Simulation summary

When Zn2Te3O8 (C2/c) is measured, the band gap is 3.75 eV (single crystal, optical absorption). We ran DFT (r2SCAN) on Zn2Te3O8 (space group C2/c) and found that its calculated band-gap energy is 3.9 eV.
We ran DFT (r2SCAN) on NbW3 (space group #166) and found that its magnetic moment per atom is 0.0 μB per atom.
We ran DFT (r2SCAN) on the (100) surface of Ca3InO (space group #221) and found that its surface energy per unit area is 0.8 J m⁻².
Measurements on CuF2 (monoclinic, P21/c) find a formation enthalpy of -538.9 kJ/mol (298 K). We ran DFT (r2SCAN) on CuF2 (space group #136) and found that its ΔE_f is -1.8 eV per atom.
When the (11-22) surface of WCrSi4 (space group #181) (no spin) is calculated with DFT (r2SCAN), the surface energy per unit area is 2.1 J m⁻².
When NdScTe6 (space group #6) is calculated with r2SCAN+rVV10, the photon-energy span of the hyperbolic band is 0.27 eV, the chroma C* is 4, the L* is 65, the CIELAB red–green component is 3, the b* component in CIE L*a*b* color space is 3 and the lowest plasma energy E_p over electric-field directions is 0.60 eV.
We ran r2SCAN+rVV10 on Mg2Cd3Se5 (space group I-4m2) and found that its average volume per atom is 27 Å3/atom.
When Zr7TaN8 (space group #225) is calculated with DFT (r2SCAN), the bulk modulus B_0 is 274 GPa.
We ran DFT (r2SCAN) on Ti3Si (space group #194) and found that its current spin polarization P (majority minus minority) is 0.00 %, its min. plasma freq. over all directions is 2.51 eV, its highest Drude plasma frequency along any direction is 3.38 eV, its ρλ product is 15.9 10⁻¹⁶ Ω m², its ρλ along the best axis is 11.8 10⁻¹⁶ Ω m² and its ρλ along the worst axis is 19.3 10⁻¹⁶ Ω m².
We ran r2SCAN+rVV10 on Ag2Hg (space group #71) and found that its calculated density is 12.61 g/cm³, its E_compound − E_competing phases is 17 meV/atom, its cohesive energy is 2.35 eV per atom and its DOS(E_F) is 0.27 per eV per atom.
We ran DFT (r2SCAN) on the (301) surface of Sc7Hf2TaN10 (space group #10) and found that its surface energy per unit area is 1.5 J m⁻².
We ran a fit to the RPA's screening (on r2SCAN's bands) on MgSiO3 post-perovskite (space group Cmcm) and found that its inverse screening length is 1.56 Å⁻¹.
When the (13-1) surface of Cd2NiO4 (space group #12) (no spin) is calculated with r2SCAN+U (remark: may be polar), the surface energy per unit area is 1.0 J m⁻².
When In4Ge4O13F (space group #44) is calculated with r2SCAN+rVV10, the ΔE_f is -1.9 eV per atom.
We ran PBE0 on Sr2Ta2O7 (space group #227) and found that its ΔE_f is -3.1 eV per atom.
When AgIn2SbTe2 (space group #119) is calculated with hybrid DFT (HSE06), the calculated direct band gap is 0.50 eV.